Within PBEsol, 6H-SiC (P6_3mc, no. 186) (under biaxial strain of +2% in the (0001) plane, other dimensions fixed) is found to have a mean electron effective mass of 0.45 electron masses. When unstrained SiC (6H, P63mc) is measured, the electron mass is 0.61 m_e.
Within SCAN, SrGa2 (P6/mmm) (-4.5% uniaxial strain along [1-100]) (remark: doubtful) is found to have an energy relative to the unstrained cell of 21.62 meV/atom.
ordered Ta0.5Nb1.5Se3 (Pm, no. 6) was studied in PBEsol, where its volume equals 19.5 Å³ per atom.
GeGa3SbS7 (P3m1, no. 156) was studied in rVV10, where its density equals 4.153 g/cm³, its mean distance to the nearest neighbour equals 2.545 Å, its lattice constant a equals 3.718 Å, its lattice constant c equals 20.97 Å and its mean distance from the Ga site to its 6 nearest neighbours equals 2.581 Å.
Within LDA, Al3PAsBi (Imm2) is found to have a volume of 24.0 Å³ per atom.
Within PBE, TiAs (Fm-3m) is found to have a longitudinal speed of sound in a polycrystal of 5.828 km/s, a transverse speed of sound in a polycrystal of 3.240 km/s and an elastic Debye temperature of 413.9 K.
ordered W0.25Mo0.75Te2 (Pm, no. 6) (+2% biaxial strain parallel to (001)) was studied in PBE+D3(BJ), where its calculated band gap equals 0.00 eV.
Within PBE+D3, Ba2SnPbO6 (P4/mmm) (remark: doubtful) is found to have an elastic constant C44 of 69.24 GPa, a Poisson's ratio (Hill average) of 0.238, a longitudinal speed of sound in a polycrystal of 5.500 km/s, a transverse speed of sound in a polycrystal of 3.226 km/s and an elastic Debye temperature of 427.4 K.
Ta3N5 (Cmcm) (-2% biaxial strain in the (001) plane) was studied in PET-MAD-S 1.6+D3(BJ) (machine-learned potential), where its energy relative to the unstrained cell equals 15.21 meV/atom and its mean in-plane stress, positive in tension equals -9.785 GPa.
Within revPBE, ZrGeSi4N8 (F-43m, no. 216) (remark: doubtful: it includes the strain energy of another functional's geometry) is found to have a formation energy of -0.74 eV per atom.
Mn6FeNi (Pm-3, no. 200) was studied in SevenNet-l3i5 (machine-learned potential), where its lowest optical phonon at the zone centre (negative if imaginary) equals 136.3 cm⁻¹.
Within PBE+D3, wurtzite AlP (P63mc) (on the lattice of GaP) is found to have a hole mass (harmonic mean over directions) of 0.431 m_e.
NaCoZr2F11 (C2/m, no. 12) (-2% uniaxial strain parallel to [010]) was studied in PBEsol, where its net magnetic moment equals 0.20 μB per atom.
Within PBEsol, ordered InP0.5As0.5 (P3m1, no. 156) (P3m1 ordering, 25% unlike pairs) (remark: doubtful: the gap is so narrow that the bands may be crossed or inverted) is found to have a calculated band gap of 0.04 eV.
Within r2SCAN, HfZr2SnO8 (C222) is found to have a mean electron effective mass of 1.03 electron masses.
Within PBE+D3(BJ), BiPN2Cl4 (Cm, no. 8) is found to have a formation energy of -0.20 eV per atom.
Ba2FeVO6 (Pmm2, no. 25) (-3% biaxial strain parallel to (100)) was studied in PBE, where its density of states within about 0.2 eV of the Fermi level equals 0.254 states/eV per atom, its spin polarisation near the Fermi level equals -29.17 % and its largest spin moment on one atom equals 3.136 μB.
Nb4As2O (P-6m2, no. 187) was studied in WC, where its density of states within about 0.2 eV of the Fermi level equals 0.346 states/eV per atom.
ordered Mg0.5Zn0.5TiO3 (R3, no. 146) (+1% biaxial strain parallel to (0001)) was studied in rigid-ion Morse (force field), where its energy relative to the unstrained cell equals 2.621 meV/atom and its mean in-plane stress, positive in tension equals 3.958 GPa.
IrCo2NiAl4 (Pmmm, no. 47) (under biaxial strain of -2.25% in the (001) plane, other dimensions fixed) was studied in PBE, where its density of states within about 0.2 eV of the Fermi level equals 0.437 states/eV per atom, its spin polarisation near the Fermi level equals 12.63 % and its largest spin moment on one atom equals 0.249 μB.
HfGeO4 (P-4m2) was studied in revPBE, where its formation energy equals -2.13 eV per atom.
Within PBEsol, MgZn2O3 (Imm2, no. 44) (+2.4% uniaxial strain parallel to [001]) is found to have a calculated band gap of 1.36 eV. As measured, MgZn2O3 (alloy, P63mc) has a band gap of 3.99 eV (film, optical transmission).
Within SevenNet-0 (machine-learned potential), AlSc6InN8 (C2/m) is found to have a bulk modulus of 205 GPa.
MnPSe3 (R-3, no. 148) was studied in rev-vdW-DF2 (remark: not the ground state), where its largest spin moment on one atom equals 4.015 μB. Measurements on it find an ordered moment of 3.6 μB (for Mn, 1.5 K, neutron powder diffraction).